Calculations on Ba2Hf3O8 (C2/m, No. 12) with r²SCAN yield a formation energy of -3.6 eV/atom.
With r²SCAN, we obtain for Co3Al (Fm-3m, No. 225) a formation energy of -0.2 eV/atom.
Calculations on Ni3RhSi8 (Pm-3m, No. 221) with r²SCAN yield a formation energy of -0.4 eV/atom.
With revTPSS, we obtain for Nb6PdGa (Pm-3, No. 200) a formation energy of -0.2 eV/atom.
With r2SCAN+rVV10, we obtain for InSbSe (Pnma, No. 62) a formation energy of -0.4 eV/atom.
With r²SCAN, we obtain for YNi2Al3 (P6/mmm, No. 191) a formation energy of -0.7 eV/atom.
With optB86b-vdW, we obtain for BiSe2 (C2/m) a formation energy of -0.3 eV/atom.
With r2SCAN+rVV10, we obtain for Li2Ga (Cmcm, No. 63) a formation energy of -0.3 eV/atom. Measurements on it find a formation enthalpy of -73.8 kJ/mol (by direct reaction calorimetry).